When triclinic C9H6FeO8 (P-1) (pressure: 1.5 GPa) is calculated with TASK, the computed bandgap is 2.92 eV.
We ran hybrid DFT (HSE06) on tetragonal ZnMnSrP (P4/nmm) and found that its computed bandgap is 0.00 eV.
When orthorhombic NiCoSi2 (Pmn2_1) (+5.4% shear deformation between [010] and [001]) is calculated with BEEF-vdW, the computed bandgap is 0.00 eV.
When cubic TlCoRhTi (F-43m) is calculated with revTPSS, the computed bandgap is 0.00 eV.
When monoclinic Ga5InAl2As7Sb (Pm) (+1% strain along [001], no Poisson relaxation) is calculated with HSEsol (remark: doubtful: the result may owe much to the strain of another method's geometry), the computed bandgap is 0.20 eV.
We ran SOGGA11 on orthorhombic Sn2Nb (Fddd) (biaxial ε∥ = -0.8%, (001) plane) and found that its computed bandgap is 0.00 eV. When unstrained Sn2Nb (Fddd) is measured, the band gap is 0 eV (a metal, no gap).
We ran DFT (r2SCAN) on rhombohedral cadmium sulfide (CdS) (R3m) (uniaxial strain ε = -3% along [1-100]) and found that its computed bandgap is 1.52 eV. In experiments on unstrained CdS (wurtzite, P63mc), the band gap is 2.41 eV (300 K).
We ran r²SCAN0 on monoclinic Bi3AuO6 (P2/m) and found that its computed bandgap is 3.29 eV.
When cyclododecasulfur (sulfur) is calculated with HSEsol, the computed bandgap is 3.11 eV. When S (orthorhombic, Fddd) is measured, the band gap is 2.6 eV.
We ran DFT (PBEsol) on tetragonal ZrTa4C4 (I4/m) and found that its computed bandgap is 0.00 eV.
We ran hybrid DFT (HSE06) on tetragonal Zr2HfGeO8 (I4/mmm) and found that its computed bandgap is 1.13 eV.
When corundum-type vanadium sesquioxide (R-3c) (pressure: 3 GPa) is calculated with SCAN+rVV10, the computed bandgap is 0.00 eV. Measurements on V2O3 (C2/c) at ambient pressure find a band gap of 0.6 eV (at an unstated temperature).
We ran hybrid DFT (HSE06) on purple plague (AuAl2) (biaxial ε∥ = -1%, (111) plane) and found that its computed bandgap is 0.00 eV. When unstrained AuAl2 (Fm-3m) is measured, the band gap is 0 eV (a metal, no gap).
We ran hybrid DFT (HSE06) on Zr3Pd2Ni2Bi2Sb2 (Pm) and found that its computed bandgap is 0.00 eV.
We ran hybrid DFT (HSE06) on cubic Pt3Li (Pm-3m) (fixed ErPt3 cell) and found that its computed bandgap is 0.00 eV.
We ran hybrid DFT (HSE06) on MgMn2SSe2 (Imm2) (remark: not the ground state) and found that its computed bandgap is 2.18 eV.
When monoclinic MoCrP8 (C2) is calculated with PBEsol+DMFT, the computed bandgap is 0.00 eV.
When Zr3Pt2NiGe3 (P3m1) is calculated with hybrid DFT (HSE06), the computed bandgap is 1.17 eV.
When Ca2PdAu3In2 (P3m1) (-1% biaxial strain in the (0001) plane) is calculated with DFT (r2SCAN), the computed bandgap is 0.00 eV.
We ran DFT (PBEsol) on rhombohedral B5PAs4 (R3m) and found that its computed bandgap is 0.99 eV.
When tetragonal ordered Hf0.5Ti0.5S2 (I-4) is calculated with WC, the computed bandgap is 1.62 eV.
When BaIr2B2 (I4/mmm) is calculated with vdW-DF-cx, the computed bandgap is 0.00 eV.
We ran DFT (PBEsol) on Ni2PdIn2 (P3m1) and found that its computed bandgap is 0.00 eV.
When MnP-type iridium monosilicide (biaxial ε∥ = +0.5%, (001) plane) is calculated with DFT (r2SCAN), the computed bandgap is 0.00 eV.